| compound | symmetry | case | theory | theoretical band gap [eV] | measured |
|---|---|---|---|---|---|
| BiSbSeTe2 | - | two-dimensional crystal | HSE06 | 1.2 | - |
| aluminum sulfide (Al2S3) | R-3c | - | GGA-PBE | 2.4 | Al2S3 (wurtzite): band gap = 4.1 eV (298 K) |
| In2Ga3AsN4 | P1 | +2.4% uniaxial strain along [001] | r²SCAN | 0.6 | - |
| lanthanum yttrium lutetium oxide (LaYLu2O6) | Pm | - | HSE06@PBE | 5.3 | - |
| lithium lead nitride (LiPbN) | P42/mmc | - | GGA-PBEsol | 0.0 | - |
| MnPdPt3Ni3 intermetallic | P4mm | - | GGA-PBEsol | 0.0 | - |
| YB3O6 | Ibam | +1.2% biaxial strain in the (100) plane | HSE06@PBE | 7.0 | - |
| bismuth vanadium oxide (BiVO4) | P-4m2 | on the lattice of BiTaO4 | r²SCAN | 0.0 | - |
| ruthenium palladium nickel silicide (RuPd2NiSi2) | P3m1 | - | GGA-PBEsol | 0.0 | - |
| 2H-GaAs | - | - | HSE06 | 1.4 | GaAs (cubic, F-43m): band gap = 1.42 eV (direct) |
| rutile TiO2 | P42/mnm | -3% biaxial strain in the (001) plane | SCAN | 2.2 | unstrained TiO2 (rutile, P42/mnm): band gap = 3.0 eV (direct) |
| Sn3GeO8 | C2/m | +1.5% biaxial strain in the (001) plane | HSE06@PBE | 2.5 | - |
| zirconium tin sulfide (ZrSn2S6) | - | two-dimensional crystal, -1% biaxial strain in its plane | GGA-PBEsol | 0.9 | - |
| Cu2NI | C2 | - | TPSS | 0.0 | - |
| barium titanium oxide (BaTiO3) | Amm2 | -2.4% biaxial strain in the (001) plane | r²SCAN | 2.6 | BaTiO3 (P4mm): band gap = 3.3 eV (n-type) |
| 2H-SnS2 | P-3m1 | +1.2% biaxial strain in the (0001) plane | HSE06@PBE | 1.9 | unstrained SnS2 (hexagonal, P-3m1): band gap = 2.22 eV (300 K) |
| scandium indium nitride (Sc3In2N5) | R-3m | +2% uniaxial strain along [0001], other dimensions held | GGA-PBEsol | 0.5 | - |
| Ga4Al2P5As | Pmm2 | - | HSE06 | 2.1 | - |
| Bi4P2Te5Se | P3m1 | +2% biaxial strain in the (10-10) plane, other dimensions held | GGA-PBEsol | 0.0 | - |
| Cs2PbSnI6 | P4/m | -3% biaxial strain in the (001) plane | mBJ | 1.0 | CsPb0.5Sn0.5I3 (alloy, Pnma): band gap = 1.34 eV (film, optical absorption) |
| SnGe3O7 | C2 | - | HSE06@PBE | 2.4 | - |
| BiSe | P21/c | - | PBE+D4 | 0.0 | - |
| SnSi2Ge3 | I-4m2 | - | GW (G0W0@PBEsol) | 0.6 | - |
| Pb2SeTe | P-4m2 | - | HSEsol | 0.6 | PbSe0.5Te0.5 (alloy, Fm-3m): band gap = 0.3 eV (300 K, optical gap) |